First-principles data

t-hafnium(IV) oxide (uniaxially strained by +1% along [110]) was studied in LDA, where its theoretical smallest direct gap equals 4.574 eV. Experimentally, unstrained HfO2 (monoclinic, P21/c) has a smallest direct gap of 5.61 eV (powder, 300 K, diffuse reflectance).